Computed values

AM05 gives trigonal AgAlS2 (silver aluminum sulfide) in #156 (under uniaxial strain of -0.5% in the [11-20] direction) a volume per atom of 17.9 Å3/atom. When unstrained AgAlS2 (P3m1) is measured, the volume is 18.14 Å³/atom (diffraction).

HSEsol gives orthorhombic SrPbO3 (strontium lead oxide) in #74 a volume per atom of 14.3 Å3/atom. When SrPbO3 (Pnma) is measured, the volume is 14.54 Å³/atom (diffraction).

GGA-PBEsol predicts that monoclinic intermetallic ZrTaCoNi3 in #8 (ordered Cm structure with 33% unlike-atom pairs) has a volume per atom of 12.9 Å3/atom.

rigid-ion Morse (force field) predicts that orthorhombic BaSr2O3 (barium strontium oxide) in #71 (chemically ordered, Immm) has a volume per atom of 18.3 Å3/atom.